{"compound": "PuP", "space_group": "Fm-3m", "method": "DFT (PBEsol)", "atomic volume [Å^3/atom]": 21.6, "measured": "volume 22.71 Å³/atom (diffraction)"}
{"compound": "Zr2HfBa2O8", "space_group": "C2/m", "method": "DFT (PBEsol)", "atomic volume [Å^3/atom]": 16.2}
{"compound": "Sc4YN5", "space_group": "C2/m", "method": "r2SCAN meta-GGA", "atomic volume [Å^3/atom]": 12.1}
{"compound": "AmOCl", "space_group": "P4/nmm", "method": "DFT (PBEsol)", "atomic volume [Å^3/atom]": 17.3, "measured": "volume 18.08 Å³/atom (diffraction)"}
{"compound": "Ti4N", "space_group": "Pm-3m", "method": "r2SCAN meta-GGA", "atomic volume [Å^3/atom]": 14.4}
{"compound": "VMoAs4", "space_group": "Cm", "method": "PET-OMat-S (machine-learned potential)", "atomic volume [Å^3/atom]": 16.7}
{"compound": "Ta2CdBr6", "space_group": "C2/m", "method": "rev-vdW-DF2", "atomic volume [Å^3/atom]": 25.7}
{"compound": "Sn6MgBa2", "space_group": "P-3m1", "method": "r2SCAN+D3(BJ)-ATM", "atomic volume [Å^3/atom]": 29.9}
{"compound": "Mo2WTa3", "space_group": "P4/mmm", "method": "r2SCAN+SOC", "atomic volume [Å^3/atom]": 16.7}
{"compound": "BaBi2", "space_group": "I41/amd", "method": "DFT (PBEsol)", "atomic volume [Å^3/atom]": 35.1}
{"compound": "Pd2FePt3Co2Ni2", "space_group": "I4mm", "method": "DFT (PBEsol)", "atomic volume [Å^3/atom]": 12.9}
{"compound": "InBiO3", "space_group": "Pna2_1", "method": "DFT (PBEsol)", "atomic volume [Å^3/atom]": 14.0, "measured": "volume 13.99 Å³/atom (diffraction)"}
{"compound": "VSc3O6", "space_group": "R3", "method": "DFT (PBEsol)", "atomic volume [Å^3/atom]": 11.1}
{"compound": "Cu4Ag", "space_group": "P4/nmm", "method": "PET-OMAD-S (machine-learned potential)", "atomic volume [Å^3/atom]": 12.4}
{"compound": "MoGe2", "space_group": "P6_222", "method": "MACE-MPA-0 (machine-learned potential)", "atomic volume [Å^3/atom]": 15.4, "measured": "MoGe2 (Pnma): volume 15.65 Å³/atom (diffraction)"}
{"compound": "PrAsTe", "space_group": "Pnma", "method": "DFT (PBEsol)", "atomic volume [Å^3/atom]": 25.8, "measured": "volume 26.90 Å³/atom (153 K, diffraction)"}
{"compound": "InScYN3", "space_group": "P4/nmm", "method": "PET-OMAD-S+D3(BJ) (machine-learned potential)", "atomic volume [Å^3/atom]": 12.4}
{"compound": "Sn2MnMg3Br18", "space_group": "P-1", "method": "MACE-MPA-0 (machine-learned potential)", "atomic volume [Å^3/atom]": 29.5}
{"compound": "tetragonal double perovskite WZnSr2O6", "method": "PET-OMat-S+D3(BJ) (machine-learned potential)", "atomic volume [Å^3/atom]": 12.8, "measured": "WZnSr2O6 (Fm-3m): volume 12.59 Å³/atom (diffraction)"}
{"compound": "Mg2Cd2S3Se", "space_group": "Cm", "method": "r2SCAN meta-GGA", "atomic volume [Å^3/atom]": 24.8}
{"compound": "Zr4Pd4SnGeSi2", "space_group": "Pm", "method": "r2SCAN0", "atomic volume [Å^3/atom]": 19.2}
{"compound": "MgBeC", "space_group": "F-43m", "method": "WC", "atomic volume [Å^3/atom]": 9.9}
{"compound": "Co2Ir3W", "space_group": "C2/m", "method": "DFT (PBEsol)", "atomic volume [Å^3/atom]": 13.2}
{"compound": "Zr4CoPd", "space_group": "P4/mcc", "method": "r2SCAN meta-GGA", "atomic volume [Å^3/atom]": 19.2}